monoclinic ordered MgZn2Sb1.5As0.5 [Cm]
functional: HSE06
remark: doubtful: it includes the strain energy of another functional's geometry
enthalpy of formation: -0.25 eV per atom

tetragonal ScSnTe [P4/nmm]
functional: r2SCAN
remark: without LO-TO splitting
maximum zone-center phonon frequency (no LO-TO splitting): 186 cm^-1

Mg3PtSi3Ge2 [P-62m]
functional: r2SCAN-L
average volume per atom: 17.2 A^3/atom

orthorhombic BaAl2O4 [Ama2], -1% biaxial strain parallel to (001)
functional: HSE06
calculated lowest direct bandgap: 5.605 eV
experimental value: BaAl2O4 (P63): optical gap = 6.5 eV (roughly, at 10 K, by ultraviolet excitation spectroscopy, on a powder)